When M'-type YTaO4 (under biaxial strain of -1.2% in the (010) plane) is calculated with GGA-PBEsol, the theoretical min. direct gap is 4.361 eV. As measured, unstrained YTaO4 (C2/c) has a band gap of 5.0 eV (transmittance).
When ScSi2NbO8 (#119) (under biaxial strain of +1.2% in the (001) plane) is calculated with GGA-PBE, the theoretical min. direct gap is 2.943 eV.
We ran HSE06@PBE on GeSi2N4 (Pm) (-1% uniaxial strain along [001]) and found that its theoretical min. direct gap is 4.989 eV.
When AlN (aluminum nitride) (#194) is calculated with B3LYP, the theoretical min. direct gap is 4.300 eV. Experimentally, AlN (F-43m) has a smallest direct gap of 5.93 eV (film, spectroscopic ellipsometry).
We ran HSE on ScGe2SbTe5 (P3m1) (-1% biaxial strain in the (0001) plane) and found that its theoretical min. direct gap is 0.656 eV.
We ran HSE06@PBE on BaSrZr2O6 (barium strontium zirconium oxide) (#225) (under biaxial strain of -2.4% in the (001) plane) and found that its theoretical min. direct gap is 5.173 eV.
We ran GW (G0W0@LDA) on LiCuO2 (lithium copper oxide) (#12) (P = 5 GPa) and found that its theoretical min. direct gap is 1.985 eV.
When MgTiO3 (I4/mcm) is calculated with DFT-LDA, the theoretical min. direct gap is 2.252 eV. In experiments on MgTiO3 (geikielite, R-3), the band gap is 3.7 eV.
We ran GGA-PBEsol on GaAl4Sb5 (gallium aluminum antimonide) (#8) and found that its theoretical min. direct gap is 1.082 eV. In experiments on Al0.8Ga0.2Sb (alloy, F-43m), the band gap is 1.49 eV (300 K, cast ingot, p-type 8.6e17 to 2.8e18 cm-3, optical).
When BC2N (#17) (P = 4 GPa) is calculated with GW (G0W0@PBE), the theoretical min. direct gap is 3.552 eV.
When WMo4S10 (tungsten molybdenum sulfide) (#8) (under biaxial strain of +3% in the (100) plane) is calculated with HSE, the theoretical min. direct gap is 1.902 eV. As measured, Mo0.8W0.2S2 (alloy, P63/mmc) has an optical gap of 1.82 eV (monolayer, PL emission energy, photoluminescence).
When Ta2O5 (Cmmm) is calculated with PBE0, the theoretical min. direct gap is 4.390 eV. As measured, Ta2O5 (Amm2) has a band gap of 4.0 eV (powder, diffuse reflectance).